First-principles data

Task: estimate the DFT (PBE) result for a neutral O vacancy (next to 1 Al, 1 As and 1 Li) in LiAlAs2O7 (space group C2) (33-atom cell, from the pure elements).
Answer: formation energy E$_{f}$ 2.1 eV

Q: What does DFT (PBE) give for a neutral Se interstitial in NaCuSe (space group Cmme) (under +0.8% of biaxial strain in the (110) plane, 24-atom cell, from the pure elements)?
A: The formation energy E$_{f}$ is 1.3 eV.

Task: estimate the vdW-DF result for palladium replacing copper (PdCu) in orthorhombic AgCuAl$_{6}$ (space group Pmmm, orthorhombic) (1 in 4) (remark: doubtful).
Answer: density of states N(E) averaged over approximately E$_{F}$ ± 0.4 eV 0.311 states/eV per atom

Task: estimate the DFT (PBEsol) result for the (0001) face of β-silicon nitride (space group P6$_{3}$/m, hexagonal) (5.8 Å film).
Answer: computed smallest direct gap 2.303 eV
When bulk Si3N4 (cubic spinel, Fd-3m) is measured, the band gap is 4.8 eV (powder, soft X-ray absorption and emission spectroscopy).

Task: estimate the DFT (PBEsol) result for tetragonal IrPt$_{4}$ (space group I4/m, tetragonal).
Answer: density of states N(E) averaged over approximately E$_{F}$ ± 0.2 eV 1.620 states/eV per atom

Task: estimate the DFT (LDA) result for the (100) surface of rammelsbergite (NiAs2) (space group Pnnm) (11.8 Å film).
Answer: work function Φ 4.8 eV

Task: estimate the PBE+D3 result for the (111) face of fcc copper (4.2 Å film).
Answer: specific surface energy 2.1 J m⁻²
When Cu (fcc, Fm-3m) is measured, the mean surface energy is 1.7 J/m².

Q: What does DFT (LDA) give for the (100) face of tetragonal PbSnSe$_{2}$ (space group P4/nmm, tetragonal) (8.7 Å film)?
A: The ionization energy is 4.7 eV.

Task: estimate the RPBE result for the (10$\bar{1}$0) face of hexagonal Ta$_{2}$NbN$_{3}$ (space group P$\bar{6}$2m, hexagonal) (17.7 Å film) (remark: doubtful: it includes the strain energy of another functional's geometry).
Answer: specific surface energy 3.1 J m⁻²

Task: estimate the PBE0@PBE result for the (100) surface of InAl2As3 (space group I-4m2) (8.2 Å film).
Answer: ionization energy 5.9 eV

Q: What does r2SCAN+rVV10 give for the (10$\bar{1}$0) face of trigonal CoNi$_{2}$Al$_{3}$ (space group P$\bar{3}$m1, trigonal) (17.5 Å film) (remark: doubtful: it includes the strain energy of another functional's geometry)?
A: The specific surface energy is 2.5 J m⁻².

Task: estimate the DFT (PBE) result for gold replacing platinum (AuPt) in trigonal K$_{2}$PtC$_{2}$ (space group P$\bar{3}$m1, trigonal) (under +2% of biaxial strain in the (0001) plane, 16.7% Au).
Answer: lattice parameter along the a axis 5.292 Å, lattice parameter c 5.234 Å, doped-site bond distance d$_{avg}$, averaged over the 2 nearest neighbours 1.992 Å and change in average atomic volume 0.339 %

Task: estimate the rev-vdW-DF2 result for a sheet of 2H-tungsten disulphide (2 layers).
Answer: ionization energy 5.6 eV
Measurements on WS2 (R3m) find an ionisation energy of 5.74 eV (film, 1 layer).

Task: estimate the DFT (PBE) result for the (11$\bar{2}$0) face of trigonal Na$_{3}$Li$_{3}$Sb$_{2}$ (space group P3m1, trigonal) (7.6 Å film).
Answer: specific surface energy 0.4 J m⁻²

Q: What does SCAN give for Cd3PbSe4 (space group Pm-3m) (remark: doubtful: it includes the strain energy of another functional's geometry)?
A: The ΔH$_{mix}$ relative to PbSe (Fm$\bar{3}$m) and CdSe (Fm$\bar{3}$m) is 40.77 meV per atom.

Task: estimate the DFT (LDA) result for a sheet of PbSe (space group Cmcm) (3 layers).
Answer: EA 3.9 eV
As measured, PbSe (Fm-3m) has an electron affinity of 4.2 eV.

Task: estimate the DFT (PBEsol) result for the (001) surface of HfVSe4 (space group P21/c) (8.9 Å film).
Answer: net spin moment 0.2 μB per atom

Task: estimate the DFT (PBEsol) result for monoclinic In$_{3}$AlN$_{4}$ (space group C2/m, monoclinic).
Answer: E$_{form}$ -0.1 eV per atom

Q: What does HSE06+D3(BJ) give for the (110) face of marshite (copper iodide) (4.2 Å film)?
A: The computed VBM–CBM gap is 3.3 eV.
In the lab, bulk CuI (F-43m) shows a band gap of 2.95 eV.

Task: estimate the DFT (LDA) result for potarite (PdHg) (space group P4/mmm).
Answer: lattice parameter along the a axis 2.987 Å, lattice parameter c 3.700 Å, ρ 15.45 g/cc, mean distance to the closest neighbouring atom 2.808 Å and min. internuclear distance 2.808 Å
Experiment gives it a = 3.02, c = 3.706 Å (potarite, tetragonal) and a density of 15.03 g/cm³ (potarite, calculated from X-ray cell).

Q: What does DFT (LDA) give for a sheet of r-boron nitride (space group R3m, rhombohedral) (3 layers)?
A: The electron effective mass is 0.49 m_e.

Task: estimate the DFT (r2SCAN) result for a neutral selenium monovacancy (VSe) (next to 2 Mo and 1 Ta) in a sheet of TaMoSe$_{4}$ (36-atom cell).
Answer: work function Φ 5.4 eV

Q: What does DFT (PBEsol) give for Pb2SO5 (space group C2/m)?
A: The computed VBM–CBM gap is 3.1 eV.

Task: estimate the r2SCAN+rVV10 result for phosphorus replacing carbon (PC) (site 2 of 3) in trigonal SiGe$_{5}$C$_{6}$ (space group P31m, trigonal) (1 in 18) (remark: doubtful: it includes the strain energy of another functional's geometry).
Answer: substitutional energy 2.5 eV

Task: estimate the MACE-MPA-0+D3(BJ) (machine-learned potential) result for Y2TaSbO8 (space group P2).
Answer: E$_{form}$ -3.1 eV per atom

Task: estimate the DFT (r2SCAN) result for monoclinic Cu$_{5}$Al (space group P2/m, monoclinic) (remark: doubtful: it includes the strain energy of another functional's geometry).
Answer: E$_{form}$ -0.1 eV per atom

Q: What does DFT (PBEsol) give for zinc-blende SiGe (space group F$\bar{4}$3m, cubic)?
A: The bulk modulus is 81 GPa.

Q: What does PBE0@PBE give for the (11$\bar{2}$0) face of trigonal CdZnSSe (space group P3m1, trigonal) (8.1 Å film)?
A: The computed VBM–CBM gap is 3.7 eV.
As measured, Cd0.5Zn0.5S0.5Se0.5 (wurtzite, P63mc) has a band gap of 2.43 eV (film, 300 K, optical transmission).

Task: estimate the DFT (PBE) result for tantalum replacing molybdenum (TaMo) in a sheet of WMoTe$_{4}$ (1 in 6).
Answer: work function Φ 4.5 eV

Task: estimate the r2SCAN+D3(BJ) result for trigonal Mo$_{4}$SSe$_{4}$Te$_{3}$ (space group P3m1, trigonal).
Answer: lattice parameter along the a axis 3.369 Å and lattice parameter c 26.69 Å

Q: What does DFT (PBEsol) give for scandium replacing hafnium (ScHf) (site 3 of 3) in tetragonal Hf$_{5}$Co$_{4}$Ni (space group P4/mmm, tetragonal) (20% Sc)?
A: The lattice parameter along the a axis is 3.097 Å, the doped-site bond distance d$_{avg}$, averaged over the 8 nearest neighbours is 2.719 Å and the change in average atomic volume is -0.682 %.

Task: estimate the PET-OMat-S (machine-learned potential) result for rhombohedral TaNbMo$_{3}$ (space group R3m, rhombohedral).
Answer: bulk modulus 225 GPa